DFT results

When La2MoO6 (space group P-31m) is calculated with PBEsol, the elastic tensor component C13 is 116.8 GPa, the elastic tensor component C33 is 190.3 GPa, the elastic tensor component C44 is 55.66 GPa, the VRH Poisson's ratio is 0.382, the aggregate compressional wave velocity VP is 5.978 km/s and the aggregate shear-wave velocity VS is 2.617 km/s.
We ran PBEsol on CdS (space group P3121) (remark: without LO-TO splitting) and found that its maximum zone-center phonon frequency (no LO-TO splitting) is 294 cm⁻¹. Experimentally, CdS (F-43m) has a highest zone-centre phonon of 246 cm⁻¹ (film, 4.1 nm, 100 K, in situ resonant Raman).
We ran PBE+U on AgCrF5 (space group P21/c) and found that its ΔHf is -2.32 eV per atom.
When clinopyroxene GeMgO3 (space group C2/c) is calculated with PBEsol+D3(BJ), the directionally averaged hole effective mass (harmonic mean) is 1.944 m0.